When the indium phosphide InP (space group Immm, no. 71) is calculated with GGA-PBE, the density of states within about 0.4 eV of the Fermi level is 0.488 states/eV per atom.

We ran PBEsol+D3(BJ) on alpha-LiGaO$_2$ (+2.4% uniaxial strain along [11-20]) and found that its hole mass (harmonic mean over directions) is 1.541 m_e, its energy relative to the unstrained cell is 4.802 meV/atom and its uniaxial stress, positive in tension is 7.149 GPa.

When ScGe$_2$SbTe$_5$ (space group P3m1, no. 156) (+0.5% biaxial strain in the (0001) plane) is calculated with PBEsol0, the calculated smallest direct gap is 1.269 eV.

When ordered Hf$_{0.5}$Ti$_{0.5}$O$_2$ (space group Cm, no. 8) (-1% uniaxial strain along [010]) is calculated with PET-OMat-S (machine-learned potential), the volume is 13.5 Å³ per atom.

When a two-dimensional crystal of titanium rhenium sulfide TiReS$_4$ is calculated with PBEsol+SOC, the work function is 5.81 eV.

We ran PET-OMat-S+D3(BJ) (machine-learned potential) on ordered InSe$_{0.5}$S$_{0.5}$ (space group R3m, no. 160) (remark: without LO-TO splitting) and found that its highest zone-center phonon frequency is 272 cm⁻¹.

When GeSi$_3$C$_3$Sn (space group P3m1, no. 156) (+1.6% uniaxial strain along [11-20]) is calculated with PBE+D3(BJ), the volume is 14.2 Å³ per atom.

We ran GGA-PBEsol on cubic TiO and found that its volume is 9.5 Å³ per atom. Experiment gives it a volume of 9.11 Å³/atom (diffraction).

When cubic perovskite cesium cadmium fluoride (space group Pm-3m) ((001) plane strained biaxially by -2.4%) is calculated with LDA, the volume is 16.4 Å³ per atom.

We ran LDA on monoclinic InSe (space group C2/m) (remark: doubtful: it includes the strain energy of another functional's geometry) and found that its energy relative to the R3m structure is 3.15 meV/atom.

When CaGeCO (space group R3m, no. 160) is calculated with SevenNet-0 (machine-learned potential) (remark: doubtful: it relaxed to a cell whose proportions differ from the given one's by over 8%; without LO-TO splitting), the highest zone-center phonon frequency is 723 cm⁻¹.

We ran SCAN on AgGaOTe (space group R3m, no. 160) and found that its calculated band gap is 0.00 eV.